Computed values

| Crystal | Symmetry | Case | measured | Method | Remark | Result |
|---|---|---|---|---|---|---|
| Sc3Al2N5 | Immm, #71 | (010) slab, slab thickness = 8.9 Å | - | DFT (LDA) | doubtful: it includes the strain energy of another functional's geometry | surface energy γ 1.4 J/m^2 |
| LiCaN | Pnma, #62 | - | formation enthalpy -217 kJ/mol (powder, high-temperature oxide melt drop solution calorimetry) | DFT-r2SCAN | - | ΔHf -0.8 eV/atom |
| Cd3ZnSe4 | P3m1, #156 | (11-20) slab, slab thickness = 8.4 Å | - | HSE06@PBE | - | computed energy band gap 2.5 eV |
| NbRu2Al | P4/mmm | neutral Ru-on-Nb antisite, 32-atom cell, from the pure elements | - | PET-OMat-S (machine-learned potential) | - | E_form 1.3 eV |
| IrNiCuAl3 | P4mm, #99 | neutral aluminum-on-iridium antisite (Al_Ir), 24-site supercell | - | DFT-PBE | - | maximum host-atom displacement 0.095 Å |
| CSi2 | Imm2, #44 | (100) slab, slab thickness = 9.7 Å | - | DFT-r2SCAN | doubtful: it includes the strain energy of another functional's geometry | surface energy γ 1.6 J/m^2 |
| Zn9Te8Cl | Cm, #8 | dopants close together | - | MACE-MPA-0 (machine-learned potential) | - | pairwise interaction energy ΔE_int (positive = repulsive) 0.960 eV |
| VCoSi | F-43m | (110) surface, 3.8 Å film | - | DFT-r2SCAN | - | surface energy γ 2.8 J/m^2 |
| Zn2SSe | P3m1, #156 | neutral sulfur vacancy defect (Vac_S) (site 1 of 3), vs. pure elements, 48 atoms/cell | - | PET-OMat-S (machine-learned potential) | - | E_form 3.7 eV |
| ZnBi2O6 | Pmn21, #31 | - | - | DFT-PBE | doubtful: it includes the strain energy of another functional's geometry | ΔHf -0.8 eV/atom |
| WMoTe4 | Pmn21, #31 | sheet, layer number N = 1 | - | DFT (LDA) | - | vacuum work function 4.6 eV |
| FePtGa2 | P4/mmm | (110) surface, 6.3 Å film | - | DFT (LDA) | doubtful | vacuum work function 5.2 eV |
| Hf2CN | R-3m, #166 | zirconium substituting for hafnium (Zr_Hf) (next to 6 C), 6.25% Zr doping, in-plane biaxial strain of -0.5%, (0001) orientation (pseudocubic {111}) | - | DFT-PBEsol | - | density of electronic states g(E) within roughly 0.4 eV on either side of the Fermi level 0.235 states/eV per atom |
| MgHfRe2Fe2 | Pm, #6 | - | - | DFT-r2SCAN | - | density of electronic states g(E) within roughly 0.4 eV on either side of the Fermi level 0.692 states/eV per atom; degree of spin polarisation around EF 8.41 %; largest on-site spin moment 2.218 μB |
| Sc5InN6 | C2/m, #12 | (100) slab, slab thickness = 13.7 Å | - | DFT-PBE | - | E_vac − E_VBM 3.8 eV |
| PbCl2 | Fm-3m, #225 | neutral lead vacancy defect (Vac_Pb), 24-atom supercell, Cl-rich conditions | - | DFT-r2SCAN | - | E_form 2.1 eV |
| B2 RuAl | Pm-3m, #221 | (110) slab, slab thickness = 12.6 Å | - | WC | - | density of electronic states g(E) within roughly 0.2 eV on either side of the Fermi level 0.929 states/eV per atom |
| Sn2S3Se | P3m1, #156 | - | - | PBE+D3(BJ) | - | computed largest energy gap near the Fermi level 0.859 eV; computed HOMO-LUMO energy gap ΔEHL 0.859 eV |
| GeSi15 | Amm2 | neutral Si vacancy (site 7 of 8), 32-atom cell | - | DFT-r2SCAN | - | average outward movement of the atoms coordinating the defect site -0.089 Å; maximum host-atom displacement 0.136 Å |
| TaNbSe8 | P422, #89 | - | - | DFT-PBEsol | - | density of electronic states g(E) within roughly 0.4 eV on either side of the Fermi level 0.269 states/eV per atom |
| VCo2Si6 | P-3m1 | - | - | DFT-PBE | - | density of electronic states g(E) within roughly 0.4 eV on either side of the Fermi level 0.427 states/eV per atom |
| LaYCl6 | P-6, #174 | - | - | PBE0 | doubtful: it includes the strain energy of another functional's geometry | ΔE_mix vs. P63/m LaCl3 and P63/m YCl3 11.52 meV/atom |
| Sn2SiGeS8 | - | sheet | - | HSE06@PBE | - | conduction band minimum below the vacuum level 5.5 eV |
| rutile-type SiO2 | - | - | optical gap 8.75 eV (single crystal, 290 K, optical absorption threshold) | PBE0@PBE | - | computed largest energy gap near the Fermi level 7.911 eV; computed HOMO-LUMO energy gap ΔEHL 7.911 eV |